[PET-OMat (a learned potential that was trained on PBE), at its own relaxed structure and not DFT's] C15 HfMo₂: mean atomic volume = 18.1 Å³ per atom; vs observed: volume = 17.93 Å³/atom (diffraction)
[BEEF-vdW] HoPO4 in I41/amd: mean atomic volume = 12.2 Å³ per atom; vs observed: volume = 11.86 Å³/atom (diffraction)
[hybrid DFT (HSE06)] B2 ScAg in Pm-3m: mean atomic volume = 20.2 Å³ per atom; vs observed: volume = 19.86 Å³/atom (diffraction)
[MACE-MPA-0 (a learned potential that was trained on PBE), at its own relaxed structure and not DFT's] erbium monosilicide (ErSi) in Cmcm, #63: mean atomic volume = 21.2 Å³ per atom; vs observed: volume = 20.52 Å³/atom (diffraction)
[DFT (PBE)] scheelite-type BaWO4 in I41/a: mean atomic volume = 17.4 Å³ per atom
[RPBE] NaCl-type lanthanum monotelluride: mean atomic volume = 35.1 Å³ per atom; vs observed: volume = 33.11 Å³/atom (diffraction)
[r2SCAN+D4] Nd₃Ga₃Ge₂O₁₀S₃ in P-62c, #190: mean atomic volume = 15.2 Å³ per atom
[revPBE] CsSmCdSe₃ in Cmcm, #63: mean atomic volume = 35.6 Å³ per atom; vs observed: volume = 31.66 Å³/atom (153 K, diffraction)
[revTPSS] CuAl2-type iron digermanide: mean atomic volume = 13.7 Å³ per atom
[r2SCAN+D3] Ba₂Cu₃O₄Cl₂ in I4/mmm, #139: mean atomic volume = 19.0 Å³ per atom; vs observed: volume = 19.10 Å³/atom (diffraction)
[HSE06+D3] tin(IV) fluoride (SnF₄) in I4/mmm, #139: mean atomic volume = 13.2 Å³ per atom; vs observed: volume = 13.01 Å³/atom (diffraction)
[rev-vdW-DF2] calcium metaniobate (CaNb₂O₆) in Pbcn, #60: mean atomic volume = 12.6 Å³ per atom; vs observed: volume = 12.41 Å³/atom (diffraction)
[revPBE] Fe₂Ge₃ in P-4c2, #116: mean atomic volume = 14.1 Å³ per atom
[DFT (r2SCAN)] barium zinc oxysulfide (BaZnOS) in Cmcm, #63: mean atomic volume = 19.5 Å³ per atom; vs observed: volume = 19.47 Å³/atom (240 K, diffraction)
[RPBE] NaCeP₂Se₆ in P2₁/c, #14: mean atomic volume = 28.6 Å³ per atom; vs observed: volume = 25.52 Å³/atom (293 K, diffraction)
[DFT (r2SCAN)] D024 TiPd₃: mean atomic volume = 14.8 Å³ per atom; vs observed: TiPd3 (Pm-3m): volume = 13.94 Å³/atom (diffraction)
[HSEsol] tantalum trichloride (TaCl₃) in C2/m, #12: mean atomic volume = 24.7 Å³ per atom; vs observed: TaCl3 (Fd-3m): volume = 41.17 Å³/atom (diffraction)
[DFT-LDA] antifluorite lithium telluride in Fm-3m, #225: mean atomic volume = 21.3 Å³ per atom; vs observed: volume = 22.93 Å³/atom (diffraction)
[r2SCAN0] hexavanadium tridecaoxide (V₆O₁₃) in C2/m, #12: mean atomic volume = 11.2 Å³ per atom; vs observed: volume = 11.49 Å³/atom (diffraction)
[rVV10] alpha-SnSe in Pnma: mean atomic volume = 28.9 Å³ per atom; vs observed: SnSe (Fm-3m): volume = 27.27 Å³/atom (diffraction)
[r2SCAN0] orthoferrosilite (ferrous metasilicate): mean atomic volume = 10.8 Å³ per atom; vs observed: volume = 10.94 Å³/atom (297 K, diffraction)
[HSEsol] LiIn in Fd-3m, #227: mean atomic volume = 19.2 Å³ per atom; vs observed: volume = 19.53 Å³/atom (diffraction)
[PBE+D3] columbite-type magnesium niobate: mean atomic volume = 11.4 Å³ per atom; vs observed: volume = 11.31 Å³/atom (diffraction)